formula, space group, system, functional, remark, result, expt.
tetragonal Cs₂AuCdI, "P4/nmm, No. 129", under 4 GPa pressure, PET-OMat-S (machine-learned potential), without LO-TO splitting, top zone-centre optical mode 116 cm⁻¹, -
tetragonal Cs₃RbTe₂, "P4̄m2, No. 115", -, optPBE-vdW, -, heat of formation -1.09 eV atom⁻¹, -
tetragonal NaCd₂GaO₄, "I4̄2m, No. 121", -, RPA@r2SCAN, -, heat of formation -1.64 eV atom⁻¹, -
orthorhombic NiAg₅, "Cmmm, No. 65", (001) in-plane biaxial strain of +1.5%, HSE06, -, mean atomic volume 16.6 Å³ per atom, -
trigonal Mg₆TeS₅, "P31m, No. 157", -, PET-OMat-S (machine-learned potential), -, mean atomic volume 24.7 Å³ per atom, -
Ti2CuGe, P4/mmm, -1% biaxial strain in the (001) plane, r2SCAN, -, strain along the (001) plane normal 1.302 %, -
monoclinic SrPb₅S₆, "C2/m, No. 12", -, PBEsol, -, calculated smallest direct gap 0.872 eV, -
CaPt2GaGe, I4mm, -, optB86b-vdW, -, heat of formation -0.77 eV atom⁻¹, -
β1-Cu3Al, Fm-3m, "+2% biaxial strain in the (111) plane, other dimensions held", EAM (force field), -, lowest zone-center optical phonon frequency (negative if imaginary) 141.0 cm⁻¹, -
orthorhombic HfMoGe₂, "Imm2, No. 44", -, PBEsol, -, compression modulus 149 GPa, -
β-tellurium(VI) oxide, -, -4.5% biaxial (112̄0) strain at constant perpendicular cell length, GW (G₀W₀@HSE06), -, calculated energy band gap 4.61 eV, "unstrained TeO3 (VF3-type rhombohedral (phase I, beta-TeO3), R-3c): band gap 3.25 eV (powder)"
tetragonal Cs₅AgCl₄, "I4/mmm, No. 139", uniaxial strain ε = +1.6% along [001], r2SCAN, -, mean atomic volume 45.4 Å³ per atom, -
monoclinic MoGeO₂, "C2/m, No. 12", (010) in-plane biaxial strain of -2%, PBEsol, without LO-TO splitting, top zone-centre optical mode 612 cm⁻¹, -
triclinic Rb₃Cr₃Se₂S₄, "P1, No. 1", -, revTPSS, doubtful: it includes the strain energy of another functional's geometry, heat of formation -0.90 eV atom⁻¹, -
orthorhombic W₂Nb, "Cmcm, No. 63", (100) in-plane biaxial strain of -1.2%, HISS+SOC, -, mean atomic volume 16.1 Å³ per atom, -
hexagonal calcium diiodide (CaI₂), "P6̄2m, No. 189", -, PBEsol, -, mean atomic volume 33.1 Å³ per atom, -